DFT results

Fe3Zn (Pm-3m) (on the lattice of Fe3Ag) was studied in DFT (PBEsol), where its elastic modulus C12 equals 110.1 GPa, its elastic modulus C44 equals 96.45 GPa, its largest on-site spin moment equals 2.568 μ_B and its ν_H equals 0.333.
Within DFT (r2SCAN), InGaAl4As6 (C222) ((001) in-plane biaxial strain of +2.4%) is found to have a m_h* (harmonic average over directions) of 0.204 m0, an elastic strain energy of 9.012 meV atom⁻¹ and an average in-plane stress (tensile positive) of 2.494 GPa.
Within DFT (PBE), Mg2LaTaO6 (C2/m) is found to have a calculated min. direct gap of 3.330 eV.
HfSnTe4 (I-4) ((001) in-plane biaxial strain of -1.2%) was studied in PBE0@PBE, where its calculated min. direct gap equals 1.849 eV.
Within DFT (r2SCAN), half-Heusler CoMnSb (remark: doubtful) is found to have a V/N of 16.6 Å³ per atom.
Sn2HfTiO6 (Fm-3m) was studied in WC, where its calculated min. direct gap equals 1.729 eV.
tantalum(V) oxide (Pbam) ((010) in-plane biaxial strain of +1.2%) was studied in DFT (LDA), where its V/N equals 16.9 Å³ per atom. As measured, unstrained Ta2O5 (Pmmm) has a volume of 12.73 Å³/atom (diffraction).
Ge5Si (P3m1) was studied in RPBE, where its calculated min. direct gap equals 0.321 eV.